Simulation summary

| compound | space group | system | lab value | method | volume per atom [Å³/atom] |
|---|---|---|---|---|---|
| tetragonal ZrAg<sub>5</sub> | No. 123 | - | - | LDA | 16.8 |
| orthorhombic CaSc<sub>2</sub>O<sub>4</sub> | No. 62 | uniaxial [010] strain of +3% | unstrained CaSc2O4 (Pnma): volume 11.80 Å³/atom (diffraction) | PBEsol | 11.7 |
| triclinic C<sub>10</sub>H<sub>10</sub>Br<sub>2</sub>N<sub>2</sub> | No. 2 | external pressure of 1 GPa | - | r2SCAN+D3(BJ) | 10.8 |
| monoclinic CuGeSiP<sub>3</sub> | No. 8 | (100)-plane biaxial strain: -0.75% | - | r²SCAN | 18.3 |
| CsCl-type YbIn | - | - | volume 27.60 Å³/atom (diffraction) | r²SCAN | 26.8 |
| C40 TiSi2 | P6222 | - | TiSi2 (Fddd): volume 14.14 Å³/atom (diffraction) | PBEsol | 13.8 |
| hexagonal Y<sub>3</sub>Au<sub>2</sub>Ag<sub>3</sub> | No. 189 | uniaxial [11-20] strain of +1% | - | SevenNet-l3i5 (machine-learned potential) | 23.3 |
| monoclinic Cu<sub>4</sub>Rh<sub>2</sub>NiAl<sub>7</sub> | No. 12 | - | - | r²SCAN | 12.9 |
| monoclinic ScCsH2P2O8 | P21/c, #14 | under uniaxial strain of +4.5% in the [100] direction | unstrained ScCsH2P2O8 (P21/c): volume 12.88 Å³/atom (295 K, diffraction) | PBEsol | 13.0 |
| FeB-type TiB | - | uniaxial [100] strain of +3% | unstrained TiB (Pnma): volume 10.67 Å³/atom (diffraction) | r²SCAN | 10.8 |
| delafossite AgAlO<sub>2</sub> | No. 166 | uniaxial [1-100] strain of -2.4% | unstrained AgAlO2 (P63/mmc): volume 11.09 Å³/atom (diffraction) | MACE-MPA-0 (machine-learned potential) | 11.4 |
| monoclinic BaTa<sub>2</sub>S<sub>6</sub> | No. 12 | (100)-plane biaxial strain: +2% | - | PBEsol | 27.0 |